Simulation summary

With HSE06, we obtain for a neutral Sb-on-Al antisite in Al2BiSbO8 [Cmmm] (24-atom cell) (remark: doubtful) a calculated maximum bandgap in the neighbourhood of the Fermi energy of 1.054 eV. With MS1, we obtain for a neutral Al interstitial in Ga2AlP3 [Cm] (36-atom cell) a calculated maximum bandgap in the neighbourhood of the Fermi energy of 1.133 eV and a calculated occupied-unoccupied gap of 0.000 eV. In experiments on undoped PtS2 (P-3m1), the band gap is 0.7 eV (powder, quoted from Hulliger). With HSE06, we obtain for tellurium incorporated on the platinum sublattice (TePt) in 1T-platinum disulfide [P-3m1, trigonal] (1 out of 9) (remark: doubtful) a calculated maximum bandgap in the neighbourhood of the Fermi energy of 0.458 eV. Calculations on a neutral Ga vacancy (site 6 of 6) in InGa6P3As4 [P1] (28-atom cell) with HSE06 yield a calculated maximum bandgap in the neighbourhood of the Fermi energy of 1.314 eV and a calculated occupied-unoccupied gap of 0.000 eV. Experimentally, undoped ScVO4 (I41/amd) has an optical gap of 3.49 eV (77 K, lowest band of the luminescence excitation spectrum). With TPSS, we obtain for lead incorporated on the vanadium sublattice (Pb$_{V}$) in scheelite-type scandium vanadate (25% Pb substitution) a calculated maximum bandgap in the neighbourhood of the Fermi energy of 2.185 eV and a calculated occupied-unoccupied gap of 0.000 eV. Calculations on orthorhombic InGaPSb [I2$_{1}$2$_{1}$2$_{1}$, orthorhombic] with HSE06 yield a calculated maximum bandgap in the neighbourhood of the Fermi energy of 1.007 eV and a calculated occupied-unoccupied gap of 1.007 eV. With PBEsol, we obtain for iridium incorporated on the indium sublattice (Ir$_{In}$) in orthorhombic indium vanadate [Cmcm, orthorhombic] (1 out of 6) a calculated maximum bandgap in the neighbourhood of the Fermi energy of 1.468 eV and a calculated occupied-unoccupied gap of 1.468 eV. Experimentally, SnS2 (P-3m1) has a band gap of 2.2 eV (n-type). Calculations on copper incorporated on the tin sublattice (CuSn) in cubic tin disulfide [Fd-3m, cubic] (6.25% Cu substitution) with DD-r2SCANH (remark: doubtful) yield a calculated maximum bandgap in the neighbourhood of the Fermi energy of 0.798 eV and a calculated occupied-unoccupied gap of 0.798 eV. With RS-DDH, we obtain for monoclinic In$_{3}$GaAl$_{2}$P$_{6}$ [Pm, monoclinic] a calculated maximum bandgap in the neighbourhood of the Fermi energy of 2.093 eV and a calculated occupied-unoccupied gap of 2.093 eV. When undoped AgGaO2 (α, delafossite, R-3m) is measured, the band gap is 2.38 eV. Calculations on mercury incorporated on the silver sublattice (HgAg) in delafossite silver gallium oxide [R-3m, rhombohedral] (25% Hg substitution) with SCAN+rVV10 yield a calculated maximum bandgap in the neighbourhood of the Fermi energy of 0.237 eV and a calculated occupied-unoccupied gap of 0.000 eV. With PBE0-1/3, we obtain for fluorine incorporated on the oxygen sublattice (FO) (3-fold site) in rhombohedral InMn$_{2}$GaO$_{6}$ [R3, rhombohedral] (1 out of 24) a calculated maximum bandgap in the neighbourhood of the Fermi energy of 2.879 eV, a calculated occupied-unoccupied gap of 2.879 eV, a total spin magnetic moment of the cell of 33 μ_B and a largest local magnetic moment (spin contribution) of 4.335 μ_B. With GW (G0W0 from r2SCAN), we obtain for ScAg3As2O7N [Cm] (far pair) (remark: doubtful) a calculated maximum bandgap in the neighbourhood of the Fermi energy of 1.304 eV and a calculated occupied-unoccupied gap of 1.304 eV. With LC-ωPBE, we obtain for a neutral cadmium monovacancy (VCd) (site 3 of 3) in rhombohedral Cd$_{3}$Zn$_{4}$S$_{4}$Se$_{3}$ [R3m, rhombohedral] (supercell size: 42 atoms) (remark: doubtful: the run may have ended in a false, metastable or unconverged electronic or spin state) a calculated maximum bandgap in the neighbourhood of the Fermi energy of 2.560 eV, a calculated occupied-unoccupied gap of 0.000 eV, a total spin magnetic moment of the cell of 0.000 μ_B and a largest local magnetic moment (spin contribution) of 0.132 μ_B. With HSE06, we obtain for Zn substituting for Al (next to 3 As and 1 P) in In3Al3PAs5 [Pm] (1 in 6) a calculated maximum bandgap in the neighbourhood of the Fermi energy of 1.275 eV and a calculated occupied-unoccupied gap of 0.000 eV. Calculations on a neutral K antisite on the Rb site (site 1 of 3) in ordered Rb1.5K0.5AgP [No. 6] (32-atom supercell) with HISS yield a calculated maximum bandgap in the neighbourhood of the Fermi energy of 1.975 eV and a calculated occupied-unoccupied gap of 1.975 eV. With HSE06, we obtain for selenium incorporated on the bromine sublattice (SeBr) (next to 2 Be) in orthorhombic CsBeBr$_{3}$ [Cmc2$_{1}$, orthorhombic] (1 out of 18) a calculated maximum bandgap in the neighbourhood of the Fermi energy of 3.379 eV, a calculated occupied-unoccupied gap of 2.073 eV, a total spin magnetic moment of the cell of 1 μ_B and a largest local magnetic moment (spin contribution) of 0.514 μ_B. With r2SCAN+D3(BJ)-ATM, we obtain for a neutral lithium interstitial defect (Li$_{i}$) in monoclinic ZnAl$_{2}$SnN$_{4}$ [Pm, monoclinic] (supercell size: 32 atoms) a calculated maximum bandgap in the neighbourhood of the Fermi energy of 1.283 eV and a calculated occupied-unoccupied gap of 0.000 eV. Calculations on a neutral nickel monovacancy (VNi) in hexagonal FrNiBr$_{3}$ [P6$_{3}$/mmc, hexagonal] (supercell size: 30 atoms) with HSE06 yield a calculated maximum bandgap in the neighbourhood of the Fermi energy of 2.797 eV, a calculated occupied-unoccupied gap of 0.034 eV, a total spin magnetic moment of the cell of 8 μ_B and a largest local magnetic moment (spin contribution) of 1.634 μ_B. Calculations on orthorhombic K$_{4}$H$_{3}$Cl [Cmmm, orthorhombic] with HSE06 yield a calculated maximum bandgap in the neighbourhood of the Fermi energy of 4.701 eV and a calculated occupied-unoccupied gap of 4.701 eV. With DSH, we obtain for rhombohedral potassium hexachlorocadmate [R-3c, rhombohedral] a calculated maximum bandgap in the neighbourhood of the Fermi energy of 7.625 eV and a calculated occupied-unoccupied gap of 7.625 eV. With DSH, we obtain for silicon incorporated on the oxygen sublattice (SiO) (next to 4 Ca) in cubic pyrochlore calcium pyrotantalate (1 out of 28) a calculated maximum bandgap in the neighbourhood of the Fermi energy of 2.804 eV, a calculated occupied-unoccupied gap of 1.542 eV, a total spin magnetic moment of the cell of 2 μ_B and a largest local magnetic moment (spin contribution) of 0.860 μ_B. With DSH, we obtain for germanium incorporated on the indium sublattice (GeIn) in tetragonal Cu$_{2}$InAlTe$_{4}$ [I-4, tetragonal] (1 out of 5) (remark: doubtful) a calculated maximum bandgap in the neighbourhood of the Fermi energy of 0.578 eV and a total spin magnetic moment of the cell of 1 μ_B. Calculations on monoclinic BaZrWN$_{4}$ [P2$_{1}$/m, monoclinic] with rev-vdW-DF2 yield a calculated maximum bandgap in the neighbourhood of the Fermi energy of 1.847 eV and a calculated occupied-unoccupied gap of 1.847 eV. With DD-RSH-CAM, we obtain for K substituting for Rb in RbNaTa2O6 [P4/mmm] (1 in 4) a calculated maximum bandgap in the neighbourhood of the Fermi energy of 4.262 eV and a calculated occupied-unoccupied gap of 4.262 eV.